[r²SCANh] Zn16Se15Br (space group Cm, no. 8): formation energy = -0.83 eV/atom
[r2SCAN] bilayer strontium ruthenate (space group Cmc2_1, no. 36): formation energy = -2.23 eV/atom
[r2SCAN] NdScO3 (space group Pnma): formation energy = -3.80 eV/atom
[HSE06] Hf3SnO8 (space group P2, no. 3): formation energy = -3.12 eV/atom
[r2SCAN] chalcopyrite AgGaSe2 (space group I-42d): formation energy = -0.54 eV/atom [measured: formation enthalpy -239.4 kJ/mol (298 K, EMF)]
[r2SCAN] MnPtSb6 (space group C2/m): formation energy = -0.21 eV/atom
[r2SCAN] PrPdSb (space group P6_3/mmc, no. 194): formation energy = -1.20 eV/atom
[r²SCAN+U] Mn3WO6 (space group R-3, no. 148): formation energy = -2.13 eV/atom
[r²SCAN+U+rVV10] Ni2Mn3O8 (space group Pmn2_1, no. 31): formation energy = -1.66 eV/atom
[r²SCANh] ordered Bi4Sn0.5Ge2.5O12 (space group I-4, no. 82): formation energy = -1.55 eV/atom
[HSE06] Bi6O8S (space group R-3, no. 148): formation energy = -1.01 eV/atom
[r2SCAN] LaMg2ZnP3 (space group P63/mmc): formation energy = -1.00 eV/atom
[r2SCAN] Sc2CoCuSn2 (space group Pmc2_1, no. 26): formation energy = -0.47 eV/atom
[HSE06] Zn4Cr3Sb(P2O7)4 (space group P1, no. 1): formation energy = -2.10 eV/atom
[r²SCAN+rVV10] ordered AgGa0.5Al0.5Se2 (space group I-4, no. 82): formation energy = -0.61 eV/atom
[r2SCAN] Sc2InSe (space group P6_3/mmc, no. 194): formation energy = -1.13 eV/atom
[r²SCAN+rVV10] diyttrium carbide electride (space group R-3m, no. 166), spin-unpolarized: formation energy = -0.42 eV/atom
[r²SCAN+rVV10] YGa (space group Cmcm, no. 63): formation energy = -0.77 eV/atom [measured: formation enthalpy -140 kJ/mol (powder, high-temperature direct synthesis calorimetry)]
[r²SCAN+rVV10] K8Pb3ZnCl16 (space group C2/m, no. 12): formation energy = -1.92 eV/atom
[r²SCAN+rVV10] BaLa2ZnS5 (space group I4/mcm, no. 140): formation energy = -2.21 eV/atom
[r2SCAN] Cu2HgSiSe3S (space group Cm, no. 8): formation energy = -0.39 eV/atom
[r2SCAN] Co4Al20O (space group P-42m), no spin: formation energy = -0.39 eV/atom
[r2SCAN] Gd2Ni2Zn (space group Immm, no. 71): formation energy = -0.38 eV/atom
[r2SCAN] MnFe14Ge (space group Cmmm): formation energy = 0.00 eV/atom
[r²SCAN+rVV10] Mg2HgS3 (space group Cc, no. 9): formation energy = -1.16 eV/atom
[r²SCAN+rVV10] ZrSnO4 (space group Cmmm, no. 65): formation energy = -2.83 eV/atom
[r2SCAN] Sr8Ca18HgO27 (space group R-3m, no. 166): formation energy = -3.02 eV/atom
[r2SCAN] Ag2CdGeS4 (space group I-4): formation energy = -0.44 eV/atom
[HSE06] calcium hafnate (space group I4/mcm, no. 140): formation energy = -3.40 eV/atom [measured: CaHfO3 (Pnma): formation enthalpy -433 kcal/mol (298 K)]
[r2SCAN] La7ScNb24O72 (space group Cm, no. 8): formation energy = -3.10 eV/atom
[r²SCANh] Ba8Sr7CdTi16O48 (space group I4mm): formation energy = -3.38 eV/atom
[r2SCAN] potassium dimolybdate (space group P-1, no. 2): formation energy = -2.25 eV/atom